{"formula": "NaBa2InBi4", "sg": "Cm", "xc": "r2SCAN meta-GGA", "volume per atom [Å3/atom]": 35.6}
{"formula": "SiBrCl2", "sg": "No. 12", "xc": "r²SCAN+D4", "volume per atom [Å3/atom]": 31.0}
{"formula": "TiCl2", "sg": "No. 166", "xc": "HSE06+D3", "volume per atom [Å3/atom]": 21.7}
{"formula": "KCoCl4", "sg": "No. 15", "xc": "r²SCAN+rVV10", "volume per atom [Å3/atom]": 24.8}
{"formula": "YSc2Ge", "sg": "No. 123", "xc": "r2SCAN meta-GGA", "volume per atom [Å3/atom]": 23.6}
{"formula": "Li13Sn5", "sg": "No. 164", "xc": "r2SCAN meta-GGA", "volume per atom [Å3/atom]": 18.0, "observed": "volume 18.20 Å³/atom (diffraction)"}
{"formula": "U4BC3", "sg": "No. 12", "xc": "r2SCAN meta-GGA", "volume per atom [Å3/atom]": 14.2}
{"formula": "MgPd2Al2", "sg": "No. 164", "xc": "r2SCAN meta-GGA", "volume per atom [Å3/atom]": 16.7}
{"formula": "Na2GeSe3", "sg": "No. 14", "xc": "r²SCAN+rVV10", "volume per atom [Å3/atom]": 25.9}
{"formula": "CoTcCl6", "sg": "No. 85", "xc": "r²SCAN+U", "volume per atom [Å3/atom]": 29.6}
{"formula": "MnThI6", "sg": "No. 148", "xc": "r²SCAN+U+rVV10", "volume per atom [Å3/atom]": 39.9}
{"formula": "Rb2CrO4", "sg": "P-3m1", "xc": "r2SCAN meta-GGA", "volume per atom [Å3/atom]": 19.4, "observed": "Rb2CrO4 (Pnma): volume 18.61 Å³/atom (diffraction)"}